DFT (r2SCAN) gives strontium gold fluoride (SrAu₂F₈) in I422, tetragonal (absolute temperature 300 K) a cubic forces at classical thermal displacements percent of harmonic of 18, a four phonon percent of heat carrying phonons scattering of 20 and a tunnelling percent of conductivity of 12.

DFT (r2SCAN) predicts that silver zinc indium sulfide (Ag₂ZnIn₂S₅) in Cm, monoclinic has a rms displacement at 298 K (Ag, a) of 0.170 Å, a rms displacement at 298 K (Ag, b) of 0.199 Å, a rms displacement at 298 K (Ag, c) of 0.168 Å, a rms displacement at 298 K (Zn, a) of 0.120 Å, a rms displacement at 298 K (Zn, b) of 0.126 Å and a rms displacement at 298 K (Zn, c) of 0.127 Å.

DFT (r2SCAN) gives tetragonal PdS (remark: without LO-TO splitting) a highest zone-center phonon frequency of 387 cm-1. Experimentally, it has a highest zone-centre phonon of 400.1 cm⁻¹ (tetragonal PdS, ceramic, 10 K, Raman scattering).

r2SCAN+U and HSE06 gives iron gold oxide (FeAu₃O₆) in C2/m, monoclinic an electronic permittivity of 6.56, an ionic permittivity of 4.86, a refractive index of 2.56, a birefringence of 0.637, a reflectance below the gap of 0.192 and an electronic polarisability of 20.1 Å³ per formula unit.

DFT (r2SCAN) predicts that Mg₅SeS₄ in I4/mmm, tetragonal has an electronic permittivity of 5.06, an ionic permittivity of 10.7, a refractive index of 2.25, a birefringence of 0.004, a reflectance below the gap of 0.148 and an electronic polarisability of 25.0 Å³ per formula unit.

r2SCAN+rVV10 gives cesium potassium ytterbium phosphide (CsKYb₂P₂) in P4mm, tetragonal (absolute temperature 300 K) a frequency below which heat is carried in 100 nm grains (50%) of 35 cm-1 and a frequency below which heat is carried in 100 nm grains (90%) of 90 cm-1.

r2SCAN+rVV10 and r2SCAN gives C₃H₅N₅O₃Zn in Cc, monoclinic an electron Frohlich coupling of 4.72, an electron polaron binding of 240 meV, an electron polaron mass of 7.6 m_e, a hole Frohlich coupling of 10.8 and a mean longitudinal polar phonon of 47 meV.

r2SCAN+U and HSE06 predicts that FePO₄·2H₂O in P2₁/c, monoclinic has a static dielectric constant of 7.

DFT (r2SCAN) predicts that the O 1s photoelectron line of barium hafnium titanium oxide (Ba₄HfTi₃O₁₂) in I4mm, tetragonal (reference: IrO2, in space group 136) has a binding energy from the valence band top of 527.70 eV, a binding energy shift of -2.30 eV, an initial state part of the shift of -3.47 eV and a screening part of the shift of 1.17 eV.

HSE06 with spin–orbit coupling predicts that hole-type charge carriers in ordered Hg₀.₅Cd₀.₅Te in R3m, rhombohedral has a Seebeck coefficient at 900 K (doping 1e+18 per cm³) of -87 μV/K, a Seebeck coefficient at 900 K (doping 1e+19 per cm³) of 308 μV/K, a Seebeck coefficient at 900 K (doping 1e+20 per cm³) of 208 μV/K and a Seebeck coefficient at 900 K (doping 1e+21 per cm³) of 75 μV/K.

DFT (r2SCAN) predicts that Na₂BeB₂O₅ in C2/c, monoclinic (absolute temperature 600 K) has a lattice thermal conductivity of 1.8 W/(m K), an isotopically pure lattice thermal conductivity of 1.8 W/(m K), a lattice thermal conductivity in 100 nm grains of 1.7 W/(m K), a lattice thermal diffusivity of 0.52 mm²/s, an isochoric heat capacity of 3.36 MJ/(m³ K) and a heat capacity weighted anharmonic linewidth percent of frequency of 7.0.

r2SCAN+U gives Sr₃Fe₂(SeO₃)₆ in R3̄c, rhombohedral (absolute temperature 600 K) a median free path (heat carriers) of 19 nm, a median speed (heat carriers) of 2.3 km/s and a median lifetime (heat carriers) of 6.6 ps.

r2SCAN+U predicts that Sr3Cr(BO3)3 in R-3 has a rms displacement along one axis at 0 K (Sr) of 0.039 Å, a rms displacement along one axis at 0 K (Cr) of 0.037 Å, a rms displacement along one axis at 0 K (B) of 0.052 Å and a rms displacement along one axis at 0 K (O) of 0.057 Å.

r2SCAN with spin–orbit coupling gives Ag₂CdGeO₄ in I4̄, tetragonal (remark: The undoped crystal's own electrons and holes change the coefficient by 10 μV/K or more up to 10²⁰ per cm³ at 300 K, up to 10²⁰ at 600 K and up to 10²¹ at 900 K, and the second set's often at heavier doping and lower temperature too. Those values, of which some even have their sign reversed, hang on the overlap, and on giving electrons and holes the same relaxation time. r2SCAN can close a real gap. HSE06 gives these bands a gap of 0.83 eV) a undoped Seebeck coefficient with scattering by density of states (300 K) of -100 μV/K, a undoped Seebeck coefficient with scattering by density of states (600 K) of -87 μV/K and a undoped Seebeck coefficient with scattering by density of states (900 K) of -82 μV/K.

DFT (r2SCAN) gives intermetallic Zr₃Ti₂Ga₃ in P6₃/mcm, hexagonal a highest phonon frequency of 264 cm-1, a mean phonon frequency of 171 cm-1, a Debye temperature of the mean phonon frequency of 327 K, a widest phonon gap of 0 cm-1, a zero point energy of 31.7 meV/atom and an isochoric specific heat at 298 K of 0.325 J/(g K).

r2SCAN with spin–orbit coupling predicts that holes in SmCuO2 in R-3m has a Seebeck coefficient at 600 K (doping 1e+18 per cm³) of 876 μV/K, a Seebeck coefficient at 600 K (doping 1e+19 per cm³) of 678 μV/K, a Seebeck coefficient at 600 K (doping 1e+20 per cm³) of 480 μV/K and a Seebeck coefficient at 600 K (doping 1e+21 per cm³) of 288 μV/K.

r2SCAN+U gives Ba₂FeO₃F in P4/nmm, tetragonal (absolute temperature 300 K) a median speed (heat carriers along the best direction) of 2.0 km/s and a median lifetime (heat carriers along the best direction) of 7.8 ps.

DFT (r2SCAN) predicts that RbO3 in P21/c has a highest mode slope of 3.9 cm-1/GPa, a highest mode Gruneisen parameter of 0.07, a least Gruneisen parameter of modes from 50 cm-1 of -0.6 and a bulk modulus of 18 GPa.

DFT (r2SCAN) predicts that LaSeF in P63/mmc (at 600 K) has a lattice thermal conductivity within one 100 nm grain (a) of 2.1 W/(m K), a lattice thermal conductivity within one 100 nm grain (b) of 2.1 W/(m K) and a lattice thermal conductivity within one 100 nm grain (c) of 1.9 W/(m K).

r2SCAN+rVV10 gives ordered W₀.₂₅Mo₀.₇₅Se₂ in P6̄m2, hexagonal (absolute temperature 300 K) a median speed (heat carriers along the best direction) of 2.4 km/s and a median lifetime (heat carriers along the best direction) of 37 ps.

r2SCAN+rVV10 gives copper zirconium telluride (Cu₄ZrTe₄) in I4̄2m, tetragonal (absolute temperature 600 K) a lattice thermal conductivity of 1.7 W/(m K), an isotopically pure lattice thermal conductivity of 1.7 W/(m K), a lattice thermal conductivity in 100 nm grains of 1.2 W/(m K), a lattice thermal diffusivity of 0.98 mm²/s, an isochoric heat capacity of 1.68 MJ/(m³ K) and a heat capacity weighted anharmonic linewidth percent of frequency of 6.8.

DFT (r2SCAN) gives La4Ga6O15 in Ima2 (remark: signs depend on the cell's orientation) an ions' part of the Pockels coefficient (r42) of -2.02 pm/V, an ions' part of the Pockels coefficient (r51) of 0.98 pm/V, an ions' part of the Pockels coefficient (r13) of -0.49 pm/V, an ions' part of the Pockels coefficient (r23) of -0.34 pm/V and an ions' part of the Pockels coefficient (r33) of -0.13 pm/V.

r2SCAN+U predicts that FeNbO₃F in P2₁/m, monoclinic (remark: without LO-TO splitting) has a highest zone-center phonon frequency of 918 cm-1.

DFT (r2SCAN) gives wadsleyite (Mg₂SiO₄) a highest phonon frequency of 1042 cm-1, a highest longitudinal phonon frequency at gamma of 1042 cm-1, a mean phonon frequency of 477 cm-1, a Debye temperature of the mean phonon frequency of 915 K, a widest phonon gap of 53 cm-1 and a zero point energy of 88.7 meV/atom. In the lab, Mg2SiO4 (Imma) shows a Debye temperature of 888 K (β, from elastic constants, from room-temperature mean sound velocity).